compound	space group	case	method	remark	cell volume per atom [Å3/atom]	expt.
VPd3	P6_3/mmc	+1.5% (0001) biaxial strain	GGA-PBEsol	-	14.3	unstrained VPd3 (I4/mmm): volume 14.34 Å³/atom (diffraction)
La3Mn2N3P2	I4/mmm	-	r²SCAN	-	15.7	-
Nb6Mo5Pt	Immm	-	GGA-PBEsol	-	16.2	-
tantalum monophosphide (TaP)	I4_1md	-1.5% (100) biaxial strain	LDA	-	14.9	-
URuIn5	P4/mmm	-	r²SCAN	not the ground state	23.2	-
Sr2PdAg	Fm-3m	-	GGA-PBEsol	-	26.3	-
stannous telluride (SnTe)	Pnma	uniaxial strain ∥ [010]: +0.5%	BEEF-vdW	-	35.6	unstrained SnTe (Fm-3m): volume 31.45 Å³/atom (diffraction)
CrZn12	Im-3	-	GGA-PBEsol	not the ground state	14.5	-
Sc3SnN2	P63/mmc	-	LDA	-	14.3	-
NbIrGa5	P4/mmm	at p = 10 GPa	LDA	-	15.0	-
orthorhombic tungsten monoboride	-	uniaxial strain ∥ [010]: +0.8%	BEEF-vdW	-	10.5	unstrained WB (I41/amd): volume 10.27 Å³/atom (diffraction)
Zr4Se2TeS5	Cm	-	optB88-vdW	-	25.0	-
Ta3Co7FeAl	P3m1	-	HSEsol	-	12.9	-
Li3TaO4	I-43m	-	r2SCAN+rVV10	-	9.2	Li3TaO4 (C2/c): volume 9.43 Å³/atom (293 K, diffraction)
FeCoNi3	R3m	-	MEAM (force field)	-	11.2	-
PdGe4	P3_121	-	GGA-PBEsol	-	17.8	-